First-principles data

Compound, Symmetry, Case, Method, Remark, Result, observed
Ba3SiO, R-3c, -, r2SCAN+rVV10, -, volume per atom 30.3 Å3/atom, -
CsNbWO5F2, P1, -, HSE06, -, computed E_gap 4.41 eV, -
2H-MoS₂, -, -, r2SCAN+rVV10, -, shear modulus G 40 GPa; E 97 GPa, "Young's modulus = 330 GPa (suspended thin sheets, average)"
Ca₁₅Ge₈SiO₃₂, P1, -, r²SCAN, -, shear modulus G 43 GPa; E 110 GPa, -
CaCu5-type YCo₅, -, -, r²SCAN, -, maximum local magnetic moment 1.86 Bohr magnetons; saturation magnetic polarisation Js 1.12 T; absolute spin polarisation at the Fermi level 80 %, "ordered moment = 1.48 μB (for Co, 290 K, neutron powder diffraction), saturation magnetisation = 1.094 T (CaCu5 type)"
NaMg2Ta3Re2, P4/mmm, -, r²SCAN, -, density 10.47 g cm⁻³; decomposition energy ΔEd (compound minus competing phases) 325 meV/atom; energy of cohesion 5.40 eV/atom; N(EF) 0.64 per eV per atom, -
Th₂PO₂, P3̄m1, -, PBEsol, -, ΔHf -2.97 eV/atom, -
FeTiTe, F4̄3m, -, r2SCAN+rVV10, -, shear modulus G 85 GPa; E 217 GPa, -
Ni₃IrO₆, R3, "(0001)-oriented surface, slab: large", r²SCAN, -, adsorption energy of H₂O calculated with the r²SCAN functional -0.90 eV; adsorption energy of NH₃ calculated with the r²SCAN functional -1.12 eV; r2SCAN adsorption energy difference (H₂O minus NH₃) 0.22 eV, -
ordered Ta₀.₅Nb₀.₅Si₂, P6₂22, -, r2SCAN+rVV10, -, density 7.42 g cm⁻³; decomposition energy ΔEd (compound minus competing phases) 0 meV/atom; energy of cohesion 6.25 eV/atom; N(EF) 0.32 per eV per atom, -
wurtzite InN, P63mc, -, r²SCAN, -, bulk modulus B0 140 GPa, "bulk modulus = 125 GPa (wurtzite, X-ray diffraction)"
Ca5Tb4Ge10, Cmmm, -, "a learned potential, on a structure that the potential relaxed and DFT didn't", -, "MLIP-relaxed volume (no DFT relaxation) 23.27 Å3/atom; E_f (MLIP energy and geometry, not DFT-relaxed) -0.722 eV/atom; ML-potential decomposition energy (negative if stable, structure relaxed by the potential and not by DFT) 35 meV/atom", -
LiThBiTe, P-3m1, -, r2SCAN+D4, -, density 7.23 g cm⁻³; decomposition energy ΔEd (compound minus competing phases) 117 meV/atom, -
Ba2PdC4, I4/mmm, -, r²SCAN, -, density 4.54 g cm⁻³; decomposition energy ΔEd (compound minus competing phases) 91 meV/atom; energy of cohesion 5.70 eV/atom, -
Na₂SrTeI₂, I4/mmm, -, "r2SCAN+rVV10, without spin-orbit coupling, averaged at 300 K, over all directions", -, ⟨mh*⟩ 0.68 m_e, -
rhombohedral LaFeO₃, R3̄c, -, HSE06, -, maximum local magnetic moment 3.97 Bohr magnetons; saturation magnetic polarisation Js 0.00 T; energy advantage of parallel spin alignment over the best alternative arrangement -227 meV per magnetic atom, "LaFeO3 (Pnma): ordered moment = 4.4 μB (for Fe, 110 K, neutron powder diffraction), saturation magnetisation = 0.008294 T (weak ferromagnetism of canted antiferromagnet)"
GaSiTe, R3̄m, -, r2SCAN+rVV10, -, volume per atom 26.6 Å3/atom, -
Ta₄₉Si₂₃, P422, -, r²SCAN, -, net magnetization 0.00 μ_B/atom, -
Sr₂Sn₂Sb₂Te, R3̄m, -, "a learned potential, on a structure that the potential relaxed and DFT didn't", -, "MLIP-relaxed volume (no DFT relaxation) 32.75 Å3/atom; E_f (MLIP energy and geometry, not DFT-relaxed) -0.923 eV/atom; ML-potential decomposition energy (negative if stable, structure relaxed by the potential and not by DFT) 10 meV/atom", -
Re₂FeNi₁₂Ir₈B₆, Fm3̄m, -, r²SCAN, -, density 14.01 g cm⁻³; decomposition energy ΔEd (compound minus competing phases) 36 meV/atom; energy of cohesion 6.06 eV/atom; N(EF) 0.51 per eV per atom, -
Cu₂Re₃N₆, P6₃/mcm, -, r²SCAN, -, volume per atom 11.5 Å3/atom, -
MoO₃-II, -, -, HSE06, -, computed E_gap 3.29 eV, MoO3 (Pnma): band gap = 2.9 eV
Al₇O₉, P3̄, -, r²SCAN, -, volume per atom 9.5 Å3/atom, -
Zn₁₀Pd₃O₁₆, Pmmm, -, HSE06, -, net magnetization 0.00 μ_B/atom, -
Ti₃Ir₂Au₂, I4/mmm, -, r²SCAN, -, shear modulus G 68 GPa; E 181 GPa, -
Ti₂WAl, Fm3̄m, -, r²SCAN, -, shear modulus G 62 GPa; E 165 GPa, -
Ba2CuH5, Ama2, -, HSE06, -, computed E_gap 2.60 eV, -
Sr₂Zn₃O₅, Immm, (011)-oriented surface, r²SCAN, may be polar, γ_surf 1.46 J m-2, -
Zr₃MoN₆, Ia3̄, -, r²SCAN, -, bulk modulus B0 230 GPa, -
body-centered cubic K, -, -, r2SCAN+rVV10, -, ΔHf 0.00 eV/atom, -
ordered Mg₀.₅Cd₀.₅Co₄B₄, Pmmn, -, r²SCAN, -, net magnetization 0.00 μ_B/atom, -
ThTaMoO₆, P2₁/c, -, r2SCAN+U+rVV10, -, bulk modulus B0 193 GPa, -